- ordered AlP0.5Sb0.5 (R3m, no. 160), +2% biaxial strain in the (0001) plane, other dimensions held: PBEsol (remark: without LO-TO splitting) highest Γ-point phonon frequency 400 1/cm
- SiO2 (P6522, no. 179), +1.5% uniaxial strain along [0001], other dimensions held: PBEsol (remark: without LO-TO splitting) highest Γ-point phonon frequency 1219 1/cm [lab value: unstrained SiO2 (P42/mnm): highest zone-centre phonon 966.2 cm⁻¹ (Raman)]
- MoSSe, two-dimensional crystal: PBE (remark: without LO-TO splitting) highest Γ-point phonon frequency 429 1/cm
- GaP (P63/mmc, no. 194): GFN1-xTB (tight binding) (remark: doubtful: it relaxed to a cell whose proportions differ from the given one's by over 8%; without LO-TO splitting) highest Γ-point phonon frequency 382 1/cm [lab value: GaP (F-43m): highest zone-centre phonon 366 cm⁻¹ (300 K, infrared reflectivity)]
- Fe4CoPtNi2 (P4mm): EAM (force field) (remark: doubtful: it relaxed to a cell whose proportions differ from the given one's by over 8%; without LO-TO splitting) highest Γ-point phonon frequency 281 1/cm
- PtNi3Ge4 (P21/m): MACE-MPA-0 (machine-learned potential) (remark: without LO-TO splitting) highest Γ-point phonon frequency 263 1/cm
- HgCd2S3 (I-4m2, no. 119), +1% biaxial strain in the (001) plane: Stillinger-Weber (force field) (remark: without LO-TO splitting) highest Γ-point phonon frequency 375 1/cm
- NbC (Fm-3m, no. 225), on the lattice of VC: PBE (remark: without LO-TO splitting) highest Γ-point phonon frequency 759 1/cm
- Au3Mg (P63/mmc, no. 194): PBEsol (remark: without LO-TO splitting) highest Γ-point phonon frequency 244 1/cm
- HfSi5N8 (I-4, no. 82): PET-OMat-S+D3(BJ) (machine-learned potential) (remark: without LO-TO splitting) highest Γ-point phonon frequency 958 1/cm
- BiK4PO5 (Amm2, no. 38): MACE-MPA-0 (machine-learned potential) (remark: without LO-TO splitting) highest Γ-point phonon frequency 987 1/cm
- CuBr (P63mc, no. 186), on the lattice of CuCl: AM05 (remark: without LO-TO splitting) highest Γ-point phonon frequency 250 1/cm [lab value: unstrained CuBr (F-43m): highest zone-centre phonon 135 cm⁻¹ (77 K, inelastic neutron scattering)]
- NiCoSi4 (P4/mmm, no. 123), -4.5% biaxial strain in the (001) plane, other dimensions held: PBEsol (remark: without LO-TO splitting) highest Γ-point phonon frequency 486 1/cm
- cubic BiK3 (Fm-3m, no. 225): LDA (remark: without LO-TO splitting) highest Γ-point phonon frequency 119 1/cm
- InF3 (Pm-3m), on the lattice of ScF3: CHGNet 0.3.0+D3(BJ) (machine-learned potential) (remark: without LO-TO splitting) highest Γ-point phonon frequency 584 1/cm
- cristobalite-type BPO4 (I-4, no. 82): PBEsol (remark: without LO-TO splitting) highest Γ-point phonon frequency 1098 1/cm
- ordered Hg0.5Zn0.5S (R3m, no. 160), at 6 GPa: PBE (remark: without LO-TO splitting) highest Γ-point phonon frequency 347 1/cm
- CrTi6C4Zr (P-6m2, no. 187): PET-OMat-S (machine-learned potential) (remark: without LO-TO splitting) highest Γ-point phonon frequency 658 1/cm
- Pb6HgZnS8 (P2/m): SevenNet-l3i5 (machine-learned potential) (remark: without LO-TO splitting) highest Γ-point phonon frequency 412 1/cm
- CdAs2 (I4122, no. 98), +2% biaxial strain in the (001) plane: PW91 (remark: without LO-TO splitting) highest Γ-point phonon frequency 250 1/cm
- NiPtNb (Imm2, no. 44): MACE-MPA-0 (machine-learned potential) (remark: without LO-TO splitting) highest Γ-point phonon frequency 195 1/cm
- ordered Cd0.625Hg0.375Te (Cm, no. 8): PET-OMAD-S (machine-learned potential) (remark: without LO-TO splitting) highest Γ-point phonon frequency 153 1/cm
- hexagonal Na3Sb, +0.8% biaxial strain in the (0001) plane: RPBE (remark: without LO-TO splitting) highest Γ-point phonon frequency 193 1/cm
- ZnLi3 (Fm-3m, no. 225): PBE (remark: without LO-TO splitting) highest Γ-point phonon frequency 366 1/cm
- Al2Ti (Cmmm, no. 65), +2.4% uniaxial strain along [100], other dimensions held: PBE (remark: without LO-TO splitting) highest Γ-point phonon frequency 339 1/cm
- ordered Sn0.25Si0.75 (R3m, no. 160), +1.5% uniaxial strain along [11-20], other dimensions held: PET-OMAD-S (machine-learned potential) (remark: without LO-TO splitting) highest Γ-point phonon frequency 447 1/cm
- Ti3Ca2BaO9 (Cmmm, no. 65): MACE-MPA-0 (machine-learned potential) (remark: without LO-TO splitting) highest Γ-point phonon frequency 816 1/cm
- SnZrGe2O8 (P2/m, no. 10): SevenNet-0 (machine-learned potential) (remark: without LO-TO splitting) highest Γ-point phonon frequency 756 1/cm
- FeSc2NaO6 (R-3, no. 148): PBEsol (remark: without LO-TO splitting) highest Γ-point phonon frequency 700 1/cm
- BaCO3 (R3m, no. 160): PBE (remark: without LO-TO splitting) highest Γ-point phonon frequency 1375 1/cm [lab value: BaCO3 (Pnma): highest zone-centre phonon 1520 cm⁻¹ (unpolarised Raman)]
- IrLaSi3 (I4mm, no. 107), -1.5% biaxial strain in the (110) plane: PBEsol (remark: without LO-TO splitting) highest Γ-point phonon frequency 400 1/cm
- ordered Sn0.5Ge0.5O2 (Cmmm, no. 65), +2% biaxial strain in the (001) plane, other dimensions held: rigid-ion Morse (force field) (remark: without LO-TO splitting) highest Γ-point phonon frequency 860 1/cm